Computed values

1. Cu2InGaTe4 (space group I-42m), under biaxial strain of +0.5% in the (001) plane: PBEsol (remark: without LO-TO splitting) highest zone-center phonon frequency 211 cm⁻¹
2. ordered Cs0.25K0.75H (space group I4/mmm), under biaxial strain of +0.8% in the (001) plane: r2SCAN strain normal to the (001) plane -0.250 %
3. TiCoSi (space group P4/nmm): SevenNet-l3i5 (machine-learned potential) elastic constant C44 42.77 GPa, Poisson's ratio (Hill average) 0.355, longitudinal speed of sound in a polycrystal 6.211 km/s, transverse speed of sound in a polycrystal 2.946 km/s, elastic Debye temperature 416.2 K
4. SnSTe (space group I212121): SevenNet-l3i5+D3(BJ) (machine-learned potential) (remark: doubtful: it relaxed to a cell whose proportions differ from the given one's by over 8%) lowest optical phonon at the zone centre (negative if imaginary) 21.05 cm⁻¹
5. BaCuSn2 (space group R-3m): HSE06 calculated band gap 0.00 eV
6. Sc2AlInO6 (space group P21/c): N12 formation energy -2.80 eV per atom
7. ordered AlP0.5Sb0.5 (space group Pmc21), ε_[001] = +1.2%, uniaxial: r2SCAN+D3(BJ)-ATM energy relative to the unstrained cell 1.512 meV/atom, uniaxial stress, positive in tension 1.654 GPa
8. Ti2Se (space group P63/mmc): r2SCAN+SOC volume 17.5 Å³ per atom [observed: Ti2Se (Pnnm): volume = 16.46 Å³/atom (diffraction)]
9. WPt5 (space group P-62m): PBEsol calculated band gap 0.00 eV
10. Mn2AuGe (space group P4/mmm): PET-OMat-S (machine-learned potential) elastic constant C44 52.82 GPa, Poisson's ratio (Hill average) 0.295, longitudinal speed of sound in a polycrystal 3.391 km/s, transverse speed of sound in a polycrystal 1.827 km/s, elastic Debye temperature 246.6 K
11. Ti3Te (space group Pm-3n): r2SCAN volume 17.4 Å³ per atom
12. Cs2AuSb (space group Cmcm): LDA formation energy -0.53 eV per atom